First-principles data

GW (G0W0@PBE) predicts that tetragonal SnGeO4 (I-4m2) (uniaxial strain ∥ [001]: +1.2%) has a theoretical smallest direct gap of 2.986 eV.
GW (G0W0@PBE) gives orthorhombic TiSnBa2O6 (Amm2) a theoretical smallest direct gap of 4.178 eV.
GW (G0W0@LDA) gives trigonal AlInPAs (P3m1) ((0001) in-plane biaxial strain of -1.6%) a theoretical smallest direct gap of 0.850 eV.
GW (G0W0@PBE) gives zinc-blende ZnS a theoretical smallest direct gap of 3.159 eV. Measurements on ZnS (F-43m) find a band gap of 3.8 eV (zincblende, direct).
HSE06@PBE predicts that rhombohedral SnGeSTe (R3m) (+1.12% [1-100]/[0001] shear strain) has a theoretical smallest direct gap of 0.528 eV.
GFN1-xTB (tight binding) gives wurtzite SiGe a theoretical smallest direct gap of 1.049 eV.
DFT (PBE) predicts that rock-salt muriate of potash (Fm-3m) ((001) in-plane biaxial strain of -3.6%) has a theoretical smallest direct gap of 5.227 eV. When unstrained KCl (Fm-3m) is measured, the band gap is 8.7 eV.
hybrid DFT (HSE06) gives wurtzite indium mononitride a theoretical smallest direct gap of 0.385 eV. In experiments on it, the band gap is 0.7 eV (300 K, direct).
r2SCAN0 gives rhombohedral plumbous bromide (PbBr2) (R-3m) a theoretical smallest direct gap of 4.344 eV. Measurements on PbBr2 (Pnma) find a band gap of 4.1 eV (8 K, two-photon excitation spectroscopy).
hybrid DFT (HSE06) predicts that monoclinic LiAsSe2 (C2/m) (initially P-1) has a theoretical smallest direct gap of 0.286 eV. As measured, LiAsSe2 (Cc) has a band gap of 1.06 eV (powder).
HSEsol gives rhombohedral CuRb3O2 (R-3c) (+2.25% [0001]/[11-20] shear strain) a theoretical smallest direct gap of 2.905 eV.
DFT (PBEsol) gives Mg2Cd3O5 (I-4m2) (at 12 GPa) a theoretical smallest direct gap of 0.500 eV.
PBE0 predicts that tetragonal lead zirconate titanate 50/50 (Pb2ZrTiO6) (P4/mmm) has a theoretical smallest direct gap of 3.582 eV.
HSE06@PBE gives orthorhombic AlB2N3 (Fmm2) (at p = 1.5 GPa) a theoretical smallest direct gap of 3.632 eV.
HSE06@PBE predicts that MgZn2O3 (Cm) (+2% biaxial strain in the (010) plane, other dimensions held) has a theoretical smallest direct gap of 2.978 eV. Measurements on MgZn2O3 (alloy, P63mc) find a band gap of 3.99 eV (film, optical transmission).
B3LYP predicts that Zn4S3Se (Pm) has a theoretical smallest direct gap of 3.251 eV.
DFT (PBE) gives orthorhombic trilithium vanadate (Li3VO4) (Pmn21) (uniaxial strain ∥ [010]: +0.8%) a theoretical smallest direct gap of 3.978 eV. When unstrained Li3VO4 (Pmn21) is measured, the optical gap is 3.87 eV (single crystal, UV-visible transmission edge).
WC predicts that tetragonal SnZrPbSrO6 (I-4) has a theoretical smallest direct gap of 3.202 eV.
DFT (LDA) gives CdPtCl6 (R-3m) a theoretical smallest direct gap of 1.624 eV.
DFT (PBEsol) predicts that parascandolaite (potassium trifluoromagnesate) has a theoretical smallest direct gap of 7.495 eV.
RPBE gives tetragonal GaPSe4 (I-4) (ε_biax = -3.6% in the (001) plane, all other strains zero) a theoretical smallest direct gap of 1.927 eV.
hybrid DFT (HSE06) gives cubic aluminium trichloride (AlCl3) (Pm-3m) a theoretical smallest direct gap of 2.568 eV.
DFT (PBE) gives trigonal PtRuP2F2 (P3m1) (at p = 1.5 GPa) a theoretical smallest direct gap of 1.077 eV.
DFT (PBE) gives monoclinic InScN2 (C2/m) (uniaxial strain ∥ [001]: +1.6%) a theoretical smallest direct gap of 1.199 eV.